Calculated properties

At the DFT-r2SCAN level, BaCaSn in Pnma shows a shear modulus of 19.6 GPa, a Young's modulus E of 48.2 GPa, a Poisson's ratio of 0.23, a density ρ of 4.30 g/cc, a modulus of hydrostatic compression of 29.5 GPa and a universal anisotropy index (5G_V/GR + KV/KR − 6) of 0.31.

At the DFT-r2SCAN level, AgZn3F8 in Cm shows a shear modulus of 18.2 GPa, a Young's modulus E of 48.0 GPa, a Poisson's ratio of 0.32, a density ρ of 4.74 g/cc, a modulus of hydrostatic compression of 42.6 GPa and a universal anisotropy index (5G_V/GR + KV/KR − 6) of 2.7.

At the r2SCAN+U level, FeCr2IrO8 in Cmmm shows a shear modulus of 96.1 GPa, a Young's modulus E of 252 GPa, a Poisson's ratio of 0.31, a density ρ of 6.62 g/cc, a modulus of hydrostatic compression of 218 GPa and a universal anisotropy index (5G_V/GR + KV/KR − 6) of 2.3.

According to DFT-r2SCAN, Pd6GeSb in P4/mmm has a shear modulus of 50.4 GPa, a Young's modulus E of 137 GPa, a Poisson's ratio of 0.36, a density ρ of 11.1 g/cc, a modulus of hydrostatic compression of 167 GPa and a universal anisotropy index (5G_V/GR + KV/KR − 6) of 0.18.

At the DFT-r2SCAN level, NiRhIr2 in I-4m2 shows a shear modulus of 162 GPa, a Young's modulus E of 413 GPa, a Poisson's ratio of 0.27, a density ρ of 17.1 g/cc, a modulus of hydrostatic compression of 303 GPa and a universal anisotropy index (5G_V/GR + KV/KR − 6) of 0.37.

According to DFT-r2SCAN, HfTi2AgN in P4/mmm has a shear modulus of 80.5 GPa, a Young's modulus E of 209 GPa, a Poisson's ratio of 0.30, a density ρ of 8.69 g/cc, a modulus of hydrostatic compression of 171 GPa and a universal anisotropy index (5G_V/GR + KV/KR − 6) of 0.40.

At the DFT-r2SCAN level, La3Au7Ge4 in C2/m shows a shear modulus of 29.3 GPa, a Young's modulus E of 80.2 GPa, a Poisson's ratio of 0.37, a density ρ of 11.8 g/cc, a modulus of hydrostatic compression of 102 GPa and a universal anisotropy index (5G_V/GR + KV/KR − 6) of 1.9.

According to DFT-r2SCAN, Zr2FePd in P4/mmm has a shear modulus of 36.7 GPa, a Young's modulus E of 101 GPa, a Poisson's ratio of 0.37, a density ρ of 8.12 g/cc, a modulus of hydrostatic compression of 131 GPa and a universal anisotropy index (5G_V/GR + KV/KR − 6) of 0.37.

According to DFT-r2SCAN, Sr2ScIr4Ge3 in P-4m2 has a shear modulus of 54.5 GPa, a Young's modulus E of 143 GPa, a Poisson's ratio of 0.31, a density ρ of 10.4 g/cc, a modulus of hydrostatic compression of 127 GPa and a universal anisotropy index (5G_V/GR + KV/KR − 6) of 0.16.

At the DFT-r2SCAN level, ScCu4In in F-43m shows a shear modulus of 67.7 GPa, a Young's modulus E of 173 GPa, a Poisson's ratio of 0.27, a density ρ of 7.97 g/cc, a modulus of hydrostatic compression of 128 GPa and a universal anisotropy index (5G_V/GR + KV/KR − 6) of 0.10.

According to DFT-r2SCAN, Zr4In2CP in P-3m1 has a shear modulus of 70.4 GPa, a Young's modulus E of 175 GPa, a Poisson's ratio of 0.24, a density ρ of 6.66 g/cc, a modulus of hydrostatic compression of 114 GPa and a universal anisotropy index (5G_V/GR + KV/KR − 6) of 0.07.

At the DFT-r2SCAN level, CaFe6Ge6 in P6/mmm shows a shear modulus of 82.4 GPa, a Young's modulus E of 201 GPa, a Poisson's ratio of 0.22, a density ρ of 7.27 g/cc, a modulus of hydrostatic compression of 120 GPa and a universal anisotropy index (5G_V/GR + KV/KR − 6) of 0.25.

At the r2SCAN+rVV10 level, KLaTe2 in R-3m shows a shear modulus of 17.2 GPa, a Young's modulus E of 43.0 GPa, a Poisson's ratio of 0.25, a density ρ of 4.69 g/cc, a modulus of hydrostatic compression of 28.3 GPa and a universal anisotropy index (5G_V/GR + KV/KR − 6) of 1.0.

At the DFT-r2SCAN level, Ti3Mo2Ni in P4/mmm shows a shear modulus of 30.2 GPa, a Young's modulus E of 85.7 GPa, a Poisson's ratio of 0.42, a density ρ of 7.29 g/cc, a modulus of hydrostatic compression of 174 GPa and a universal anisotropy index (5G_V/GR + KV/KR − 6) of 1.5.

At the DFT-r2SCAN level, Sr2CuWO6 in I4/m shows a shear modulus of 59.5 GPa, a Young's modulus E of 157 GPa, a Poisson's ratio of 0.32, a density ρ of 6.94 g/cc, a modulus of hydrostatic compression of 139 GPa and a universal anisotropy index (5G_V/GR + KV/KR − 6) of 0.46.

At the DFT-r2SCAN level, Hf6CO in P-31c shows a shear modulus of 84.1 GPa, a Young's modulus E of 213 GPa, a Poisson's ratio of 0.27, a density ρ of 12.9 g/cc, a modulus of hydrostatic compression of 151 GPa and a universal anisotropy index (5G_V/GR + KV/KR − 6) of 0.03.

At the DFT-r2SCAN level, SrMgZn2Ga in Imm2 shows a shear modulus of 24.6 GPa, a Young's modulus E of 63.1 GPa, a Poisson's ratio of 0.28, a density ρ of 4.74 g/cc, a modulus of hydrostatic compression of 48.6 GPa and a universal anisotropy index (5G_V/GR + KV/KR − 6) of 0.70.

According to DFT-r2SCAN, La2Cu2Ga in Immm has a shear modulus of 18.8 GPa, a Young's modulus E of 51.3 GPa, a Poisson's ratio of 0.37, a density ρ of 7.18 g/cc, a modulus of hydrostatic compression of 62.7 GPa and a universal anisotropy index (5G_V/GR + KV/KR − 6) of 0.58.

According to r2SCAN+rVV10, Sr6Si2NF in Fm-3m has a shear modulus of 37.2 GPa, a Young's modulus E of 87.7 GPa, a Poisson's ratio of 0.18, a density ρ of 3.90 g/cc, a modulus of hydrostatic compression of 45.8 GPa and a universal anisotropy index (5G_V/GR + KV/KR − 6) of 0.05.

At the DFT-r2SCAN level, Ti3N in P6322 shows a shear modulus of 76.6 GPa, a Young's modulus E of 200 GPa, a Poisson's ratio of 0.30, a density ρ of 4.75 g/cc, a modulus of hydrostatic compression of 169 GPa and a universal anisotropy index (5G_V/GR + KV/KR − 6) of 0.22.

According to DFT-r2SCAN, Y3Mg3RhCuAu in P-6 has a shear modulus of 23.5 GPa, a Young's modulus E of 63.6 GPa, a Poisson's ratio of 0.35, a density ρ of 6.03 g/cc, a modulus of hydrostatic compression of 72.7 GPa and a universal anisotropy index (5G_V/GR + KV/KR − 6) of 0.70.

According to DFT-r2SCAN, MnFe2Rh3 in P4/mmm has a shear modulus of 107 GPa, a Young's modulus E of 271 GPa, a Poisson's ratio of 0.27, a density ρ of 9.58 g/cc, a modulus of hydrostatic compression of 196 GPa and a universal anisotropy index (5G_V/GR + KV/KR − 6) of 0.13.

According to DFT-r2SCAN, LaAlO3 in Cmcm has a shear modulus of 59.1 GPa, a Young's modulus E of 152 GPa, a Poisson's ratio of 0.29, a density ρ of 4.80 g/cc, a modulus of hydrostatic compression of 117 GPa and a universal anisotropy index (5G_V/GR + KV/KR − 6) of 0.41. Measurements on LaAlO3 (R-3c) find a bulk modulus of 190 GPa. Measurements on LaAlO3 (rhombohedral perovskite, R-3c) find a density of 6.51 g/cm³.

According to r2SCAN+rVV10, C8H8Cl2N4Zn in Ccce has a shear modulus of 10.7 GPa, a Young's modulus E of 27.5 GPa, a Poisson's ratio of 0.28, a density ρ of 1.85 g/cc, a modulus of hydrostatic compression of 17.9 GPa and a universal anisotropy index (5G_V/GR + KV/KR − 6) of 1.4.